{"compound": "Sn3N4", "space_group": "I-43d", "method": "HSE06@PBE", "computed smallest direct gap [eV]": 1.045, "experimental value": "Sn3N4 (γ, spinel, Fd-3m): band gap = 1.55 eV"}
{"compound": "SiO2", "space_group": "C2/c", "method": "DFT (PBE)", "computed smallest direct gap [eV]": 5.659, "experimental value": "SiO2 (P42/mnm): optical gap = 8.75 eV (single crystal, 290 K, optical absorption threshold)"}
{"compound": "ZrS2", "space_group": "P4_2/nmc", "method": "GFN1-xTB (tight binding)", "computed smallest direct gap [eV]": 0.727}
{"compound": "Sr2HfPbO6", "space_group": "Pmm2", "method": "LAK", "computed smallest direct gap [eV]": 1.900}
{"compound": "SrCaZr2O6", "space_group": "Imm2", "method": "TASK", "computed smallest direct gap [eV]": 5.017}
{"compound": "O3-NaRhO2", "space_group": "R-3m", "system": "-0.75% biaxial strain in the (0001) plane", "method": "DFT (PBEsol)", "computed smallest direct gap [eV]": 1.363, "experimental value": "unstrained NaRhO2 (R-3m): band gap = 1.8 eV (298 K, UV-vis diffuse reflectance)"}
{"compound": "CaAu2O4", "space_group": "I4_1/a", "system": "at the lattice parameters of SrAu2O4", "method": "HSE06@PBE", "computed smallest direct gap [eV]": 3.205}
{"compound": "SnSi2O6", "space_group": "C222", "system": "+4.5% biaxial strain in the (001) plane, other dimensions held", "method": "HSE06@PBE", "computed smallest direct gap [eV]": 4.748}
{"compound": "KMoS2", "space_group": "P-1", "method": "HSE03", "computed smallest direct gap [eV]": 1.292}
{"compound": "Hf2Zr2GeO10", "space_group": "R-3m", "method": "PBEsol0", "computed smallest direct gap [eV]": 4.641}
{"compound": "SnGeSb4Te8", "system": "two-dimensional structure, uniaxial ε = +2% along the shortest lattice translation", "method": "DFT (PBEsol)", "computed smallest direct gap [eV]": 0.721}
{"compound": "MoSeTe", "system": "two-dimensional structure, +3% in-plane biaxial strain", "method": "HSE06@PBE", "computed smallest direct gap [eV]": 1.548}